Q: What does HSE06 give for VW (Pm-3m)?
A: The calculated VBM–CBM gap is 0.00 eV.

Q: What does HSE12s give for Sr2RuTlO6 (Fm-3m) (remark: not the ground state)?
A: The calculated VBM–CBM gap is 2.36 eV.

Task: estimate the PBEsol+DMFT result for LaNi2P2 (I4/mmm).
Answer: calculated VBM–CBM gap 0.00 eV
Measurements on LaNi2P2 (I4/mmm) find a band gap of 0 eV (a metal, no gap).

Task: estimate the HSE12s result for stannite-type Ag2ZnGeS4.
Answer: calculated VBM–CBM gap 1.90 eV
As measured, it has a band gap of 2.5 eV (tetragonal).